First-principles data

Compound & Space group & Case & Theory & Result & experiment \\
\hline
monoclinic Sc$_3$In$_3$AlN$_7$ & No. 8 & - & HSE06 & theoretical band gap 2.4 eV & - \\
trigonal CdZn$_2$Se$_3$ & No. 156 & - & PBEsol & mean electron mass 0.07 electron masses & - \\
SrPb3 & Pm-3m & +2% biaxial strain in the (111) plane & PBEsol & volume 31 Å³ per atom & unstrained SrPb3 (P4/mmm): volume = 30.84 Å³/atom (diffraction) \\
orthorhombic Ta$_3$VC$_4$ & No. 47 & in the unit cell of Ta$_3$NbC$_4$ & r²SCAN & mean distance to the nearest neighbour 2.214 Å; mean distance from the V site to its 6 nearest neighbours 2.224 Å & - \\
Pb2ZrTiO6 & R3m & - & r²SCAN & bulk modulus 130 GPa & PbZr0.5Ti0.5O3 (alloy): bulk modulus = 76 GPa (ceramic, sample possibly porous) \\
Nb2C & P-3m1 & +1.5% uniaxial strain along [11-20] & r²SCAN & density of states within about 0.2 eV of the Fermi level 0.372 states/eV per atom & - \\
hcp Au & - & - & PBE & lowest optical phonon at the zone centre (negative if imaginary) 39.06 cm⁻¹ & - \\
trigonal ZrGeSi$_2$O$_8$ & No. 143 & - & PBE0@PBE & theoretical band gap 7.3 eV & - \\
trigonal ZrSi$_3$C$_4$ & No. 156 & - & PBEsol & energy of formation -0.1 eV per atom & - \\
orthorhombic Cd$_2$Mg$_2$S$_3$Te & No. 47 & at 2 GPa & PBEsol & theoretical band gap 0.0 eV & - \\
orthorhombic La$_2$NiO$_4$ & No. 69 & +1.5% shear deformation between [110] and [001] & PBE & largest spin moment on one atom 1.261 μB; energy relative to the unstrained cell 0.598 meV/atom; shear stress 0.949 GPa & unstrained La2NiO4 (phase not stated): ordered moment = 1.68 μB (for Ni, neutron diffraction) \\
SiGe & P63/mmc & -2.4% uniaxial strain along [11-20] & Tersoff (force field) & energy relative to the unstrained cell 5.581 meV/atom; uniaxial stress, positive in tension -3.442 GPa & - \\
FeCo3Ni3Ge & P4mm & -2.4% uniaxial strain along [100] & PET-OMat-S (machine-learned potential) & energy relative to the unstrained cell 2.445 meV/atom; uniaxial stress, positive in tension -2.816 GPa & - \\
orthorhombic Ag$_5$CdSn$_2$ & No. 25 & uniaxial [100] strain of +2% & vdW-DF-cx & density of states within about 0.2 eV of the Fermi level 0.269 states/eV per atom; energy relative to the unstrained cell 1.883 meV/atom; uniaxial stress, positive in tension 1.196 GPa & - \\
hexagonal LaH$_2$F & No. 191 & -3% [11-20] uniaxial strain, lateral dimensions fixed & HSE06@PBE & theoretical band gap 3.2 eV & - \\
orthorhombic Al$_3$B$_5$N$_8$ & No. 25 & at 4.5 GPa & LDA & volume 9 Å³ per atom & - \\